Simulation summary

Task: estimate the PBE0 result for Bi4S3Te3 (C2/m, no. 12).
Answer: calculated direct band gap 0.977 eV
In experiments on Bi2Te1.5S1.5 (alloy, R-3m), the band gap is 0.2 eV (ARPES at 10-80 K).

Q: What does PET-MAD-S 1.6 (machine-learned potential) give for CuNa3I4 (R-3m, no. 166)?
A: The formation energy is -1.20 eV per atom.

Q: What does PBE give for hollandite Ir4KO8 (I4/m, no. 87) (-3% (001) biaxial strain, out-of-plane dimension fixed)?
A: The D(E) averaged from about 0.4 eV below to about 0.4 eV above EF is 0.499 states/eV per atom and the average in-plane stress (tensile positive) is -7.772 GPa.

Task: estimate the PBEsol result for ScIn3O6 (R3).
Answer: calculated bandgap 1.96 eV